{"formula": "orthorhombic Al4As2InP3", "sg": "Imm2", "xc": "hybrid DFT (HSE06)", "calculated lowest direct bandgap [eV]": 2.266}
{"formula": "Ga2AlPAs2", "sg": "Cm", "xc": "hybrid DFT (HSE06)", "calculated lowest direct bandgap [eV]": 2.195, "m_h* (harmonic average over directions) [m0]": 0.210}
{"formula": "orthorhombic AlAs2Ga4Sb3", "sg": "Imm2", "xc": "LAK", "calculated lowest direct bandgap [eV]": 0.771}
{"formula": "rhombohedral HgMg3S2Se2", "sg": "R3m", "case": "lattice fixed to that of Cd3HgS2Se2", "xc": "hybrid DFT (HSE06)", "calculated lowest direct bandgap [eV]": 1.916}
{"formula": "monoclinic AsGa2In2P2Sb", "sg": "P2", "xc": "sX-LDA", "calculated lowest direct bandgap [eV]": 0.230}
{"formula": "monoclinic AlCsS2", "sg": "C2/c", "xc": "DFT (r2SCAN)", "calculated lowest direct bandgap [eV]": 4.100}
{"formula": "cubic AsPdSc", "sg": "F-43m", "xc": "M06-HF", "calculated lowest direct bandgap [eV]": 4.835}
{"formula": "monoclinic Au2Ga2S3Se", "sg": "Cm", "xc": "DFT-PBEsol", "calculated lowest direct bandgap [eV]": 1.705}
{"formula": "monoclinic Al2GaInP4", "sg": "Cm", "case": "(001)-plane biaxial strain: -1.5%", "xc": "PBE0", "calculated lowest direct bandgap [eV]": 3.168}
{"formula": "rhombohedral ordered Ga0.25Al0.75N", "sg": "R3m", "xc": "DFT-PBEsol", "calculated lowest direct bandgap [eV]": 3.077, "experiment": "Ga0.25Al0.75N (alloy, wurtzite, P63mc): band gap 5.25 eV (film, 300 K, deep-UV photoluminescence)"}
{"formula": "monoclinic MgNa2Te4Zr", "sg": "P2/m", "xc": "WC", "remark": "doubtful: the gap is so narrow that the bands may be crossed or inverted", "calculated lowest direct bandgap [eV]": 0.106}
{"formula": "rhombohedral MgTe", "sg": "R3m", "xc": "DFT (LDA)", "calculated lowest direct bandgap [eV]": 2.406, "experiment": "MgTe (F-43m): band gap 3.6 eV"}